First-principles data

At the DFT (PBEsol) level, Ga2YLaO6 (space group P4/mmm) shows a computed band gap of 2.99 eV.
At the DFT (PBE) level, RbLiNb2O6 (space group R3) shows a volume of 16.6 Å³/atom.
At the PBE+D3 level, SnCs2GeI6 (space group P4/m) (remark: doubtful: it includes the strain energy of another functional's geometry) shows a formation energy of -1.37 eV/atom.
At the DFT (PBEsol) level, Ga2PBr (space group P4/mmm) shows a volume of 19.5 Å³/atom.
According to r2SCAN meta-GGA, MoTiS3 (space group P21/m) (-2.25% equibiaxial strain in (001)) has a lattice constant a of 5.999 Å, a lattice constant b of 3.212 Å, a lattice constant c of 8.840 Å, a density of 4.848 g/cm³, a mean distance to the nearest neighbour of 2.381 Å and a shortest distance from Mo to its first shell of neighbours of 2.336 Å.
At the DFT (PBEsol) level, ordered Ge1.5Si1.5N4 (space group R3) (shear strain of +3% between the [0001] and [11-20] directions) shows a mean distance to the nearest neighbour of 1.765 Å, a shortest distance from Si to its first shell of neighbours of 1.729 Å and a longest distance from Si to its first shell of neighbours of 1.789 Å.
According to rVV10, Sn3SSe5 (space group P3m1) (on the lattice of Pt3SSe5) has a density of states within about 0.2 eV of the Fermi level of 0.277 states/eV per atom.
According to DFT (PBEsol), Ta3Hf2C5 (space group R-3m) (-1% equibiaxial strain in (0001)) has a lattice constant a of 3.148 Å, a lattice constant c of 39.30 Å, a density of 14.18 g/cm³, a mean distance to the nearest neighbour of 2.229 Å, a shortest distance from Ta to its first shell of neighbours of 2.219 Å and a longest distance from Ta to its first shell of neighbours of 2.219 Å.
At the MS2 level, PbSnO3 (space group I4/m) shows an electron effective mass of 0.49 m_e.
According to MACE-MPA-0 (machine-learned potential), Sn3Cu2Au (space group Cm) (+0.75% equibiaxial strain in (001)) has an energy relative to the unstrained cell of 0.614 meV/atom and a mean in-plane stress, positive in tension of 0.618 GPa.
At the DFT (PBEsol) level, ordered ZnS0.5Se0.5 (space group R3m) shows a lattice constant a of 3.883 Å, a lattice constant c of 19.04 Å, a density of 4.845 g/cm³, a mean distance to the nearest neighbour of 2.348 Å, a shortest distance from Zn to its first shell of neighbours of 2.315 Å and a longest distance from Zn to its first shell of neighbours of 2.439 Å.
According to DFT (PBEsol), ordered TlCl0.5Br0.5 (space group P4/mmm) has a computed smallest direct gap of 1.932 eV.
According to PET-OMat-S (machine-learned potential), Cu4CdO5 (space group Cm) has a bulk modulus of 95 GPa.
According to DFT (PBEsol), orthorhombic LaBCO (pressure: 2.5 GPa) has a computed band gap of 0.00 eV.
At the PET-OMAD-S (machine-learned potential) level, Pb6SeTe5 (space group C2/m) shows a lowest optical phonon at the zone centre (negative if imaginary) of 29.11 cm⁻¹.
According to TPSS, Y3ScO6 (space group Cmc21) has a computed smallest direct gap of 3.912 eV.
At the DFT-LDA level, fluorite-type tin(IV) oxide (space group Fm-3m) shows a volume of 10.7 Å³/atom. When SnO2 (P42/mnm) is measured, the volume is 11.92 Å³/atom (diffraction).
At the DFT (PBE) level, AlGaNAs (space group P3m1) shows a density of states within about 0.2 eV of the Fermi level of 0.100 states/eV per atom.
According to PBE0@PBE, HfSi5Ge6 (space group Cm) has a computed band gap of 1.26 eV.
According to DFT (PBE), TiHfSi4 (space group F222) has a density of states within about 0.2 eV of the Fermi level of 0.337 states/eV per atom.
According to DFT (PBEsol), 3C-carborundum (space group F-43m) (uniaxially strained by +3.6% along [110]) has a volume of 10.7 Å³/atom. In experiments on unstrained SiC (F-43m), the volume is 10.35 Å³/atom (diffraction).
At the SevenNet-0 (machine-learned potential) level, W3Ta (space group Cmmm) shows a formation energy of -0.11 eV/atom.
At the SevenNet-l3i5+D3(BJ) (machine-learned potential) level, GaIn2ScO6 (space group R3) (remark: without LO-TO splitting) shows a highest zone-center phonon of 615 cm-1.
According to DFT (PBE), Sn2LaCaO6 (space group R32) has a formation energy of -2.26 eV/atom.
According to GFN1-xTB (tight binding), GaAlP2 (space group P3m1) has a volume of 21.9 Å³/atom.
According to MACE-MPA-0 (machine-learned potential), ordered Mg0.2Zn0.8O (space group P3m1) (+0.5% equibiaxial strain in (0001)) has a volume of 12.4 Å³/atom.
According to rSCAN, H3Cu2O3I (space group R-3m) has a density of states within about 0.4 eV of the Fermi level of 0.274 states/eV per atom, a spin polarisation near the Fermi level of -79.67 % and a largest spin moment on one atom of 0.647 μB.
According to PBE+U, Cu3EuSi7 (space group R-3c) has a volume of 15.8 Å³/atom.
At the Stillinger-Weber (force field) level, cadmium(II) telluride (-2% equibiaxial strain in (001)) shows an energy relative to the unstrained cell of 5.525 meV/atom and a mean in-plane stress, positive in tension of -1.326 GPa.
At the DFT (PBEsol) level, Al3AsSe3 (space group R3m) shows a computed band gap of 0.00 eV.
At the r2SCAN meta-GGA level, HfAs (space group Fm-3m) shows a volume of 19.6 Å³/atom.
According to r2SCAN meta-GGA, ZrHf2GeO8 (space group Cmmm) has a computed smallest direct gap of 3.039 eV.